We ran MACE-MPA-0 (machine-learned potential) on tetragonal strontium hafnium tin oxide Sr₂HfSnO₆ (I4/m) and found that its formation energy from the elements is -3.0 eV per atom.
When monoclinic manganese yttrium niobium oxide Mn₂YNbO₆ (Cc) is calculated with MACE-MPA-0 (machine-learned potential), the minimum optical phonon frequency ω_min at the Γ point (imaginary modes negative) is 79.03 cm^-1.
When RuCo5 (C2/m) (-1% biaxial strain in the (100) plane) is calculated with PBEsol, the net spin moment is 1.2 μB per atom.
When tetragonal RhNi₂Cu₂ intermetallic (I4/mmm) is calculated with PET-OMat-S (machine-learned potential), the bulk modulus B0 is 181 GPa.
We ran r²SCAN on rhombohedral AsAlO₃ (R3m) and found that its direction-averaged hole mass mh (harmonic mean) is 1.450 mₑ.
When orthorhombic tantalum fluoride Ta₂F (Fmmm) is calculated with PBEsol, the density of electronic states g(E) within roughly 0.2 eV on either side of the Fermi level is 0.600 states/eV per atom and the mean Fermi speed is 5.073 10⁵ m/s.
We ran HSE06@PBE on trigonal ordered Ga₀.₇₅Al₀.₂₅Te₀.₁₂₅Se₀.₈₇₅ (P3m1) and found that its calculated minimum vertical band gap is 1.324 eV.
When Al6SiGe (P-6m2) is calculated with PBE, the lattice constant a is 5.687 Å, the lattice parameter c is 4.771 Å, the density ρ is 3.263 g/cm³, the mean NN distance is 2.828 Å, the shortest Ge–neighbor distance in the first coordination shell is 2.844 Å and the distance from Ge to its farthest first-shell neighbor is 2.902 Å.
We ran PBE on monoclinic tantalum tungsten molybdenum nitride Ta₂W₂MoN₅ (C2) (P = 4 GPa) and found that its density of electronic states g(E) within roughly 0.2 eV on either side of the Fermi level is 0.401 states/eV per atom.
We ran PBE on Fe4Co3Pd (Im-3m) and found that its net spin moment is 2.1 μB per atom.
We ran PBEsol on cubic manganese platinum silver germanide MnPtAgGe (F4̄3m) (same cell size and shape as MnCoAgGe) and found that its mean NN distance is 2.597 Å and its average distance from the Pt site to its 8 nearest neighbors is 2.597 Å.
When trigonal Pt₂Al₃ intermetallic (P3̄m1) (-2.4% (0001) biaxial strain) is calculated with optB86b-vdW, the V/N is 16 Å³/atom.
Experimentally, GaAlO3 (alloy, R-3c) has a band gap of 6.45 eV (film, XPS energy-loss onset). When GaAlO3 (R-3c) (on the lattice of InAlO3) is calculated with HSE06@PBE, the calculated minimum vertical band gap is 3.674 eV.
When CaFeOS (Cmc21) (-1.5% biaxial strain in the (001) plane, other dimensions held) is calculated with PBE, the net spin moment is 0.0 μB per atom.
Experiment gives unstrained SnO2 (P42/mnm) a static permittivity of 9 (ceramic). When anatase-type SnO₂ ([001] axis strained uniaxially by +1%) is calculated with LDA, the static εr is 9.
We ran r2SCAN+D3(BJ) on corundum-type In₂O₃ (R3̄c) (strained +4.5% in shear between [11̄00] and [0001]) and found that its energy relative to the unstrained structure is 5.321 meV atom⁻¹ and its τ_shear is 2.964 GPa.
When VAsH (Cmmm) is calculated with PBEsol (remark: not the ground state), the formation energy from the elements is -0.1 eV per atom.
We ran PW91 on WTi3CN3 (P3m1) and found that its density of electronic states g(E) within roughly 0.2 eV on either side of the Fermi level is 0.654 states/eV per atom.
When a 2D sheet of Ge₂SbAlS₅ (under an in-plane biaxial strain of -0.8%) is calculated with SevenNet-l3i5 (machine-learned potential), the energy relative to the unstrained structure is 0.418 meV atom⁻¹ and the average in-plane stress (tensile positive) is -0.545 N/m.
We ran PBEsol on Sn5Ge3Si4 (P3m1) and found that its V/N is 26 Å³/atom.
We ran PBEsol on Ti2CN (R-3m) and found that its density of electronic states g(E) within roughly 0.2 eV on either side of the Fermi level is 0.323 states/eV per atom and its mean Fermi speed is 6.131 10⁵ m/s.
When Hf2VN3 (P-3m1) (-2.4% biaxial strain in the (11-20) plane) is calculated with MACE-MPA-0 (machine-learned potential), the energy relative to the unstrained structure is 18.79 meV atom⁻¹ and the mean biaxial stress (tension positive) is -12.21 GPa.
When orthorhombic barium strontium titanium oxide BaSr₂Ti₃O₉ (Cmmm) is calculated with PBEsol (remark: doubtful), the direction-averaged hole mass mh (harmonic mean) is 1.127 mₑ.
When monoclinic ordered Sc₀.₂₅Ga₀.₂₅Al₀.₅N (P2/m) is calculated with mBJ, the average electron effective mass is 0.61 mₑ.
Experimentally, ZrO2 (P42/nmc) at ambient pressure has a volume of 11.16 Å³/atom (diffraction). We ran PW91 on tetragonal zirconium oxide ZrO₂ (P4₂/nmc) (P = 7.5 GPa) and found that its V/N is 11 Å³/atom.
In experiments on CdS (F-43m), the volume is 24.81 Å³/atom (diffraction). We ran LDA on hexagonal cadmium sulfide CdS (P6̄m2) and found that its V/N is 20 Å³/atom.
When trigonal Hf₂N₂Te (P3̄m1) is calculated with HSE06, the calculated band gap is 0.0 eV.
When a 2D sheet of SnHgTeSe (uniaxially strained in-plane by +1.5%, normal to a shortest lattice vector) is calculated with LDA (remark: doubtful), the vacuum work function is 4.9 eV.
When tetragonal Li₂Be₂CS (P4mm) is calculated with PBE+D3(BJ), the direction-averaged hole mass mh (harmonic mean) is 0.779 mₑ, the G_VRH is 63.46 GPa, the VRH Young's modulus is 154.4 GPa, the C11 is 250.1 GPa and the C12 is 12.92 GPa.
We ran rigid-ion Morse (force field) on cubic BaSnO₃ (Pm3̄m) (+2% biaxial strain parallel to (111), zero out-of-plane strain) and found that its energy relative to the unstrained structure is 12.37 meV atom⁻¹ and its mean biaxial stress (tension positive) is 6.730 GPa.
We ran PBE on alpha-GaPO₄ and found that its total-energy difference E − E_C2221 is 5.23 meV atom⁻¹.
When tetragonal GdOBr (P4/nmm) (-3% (001) biaxial strain) is calculated with PBE+D3(BJ), the minimum optical phonon frequency ω_min at the Γ point (imaginary modes negative) is 83.20 cm^-1.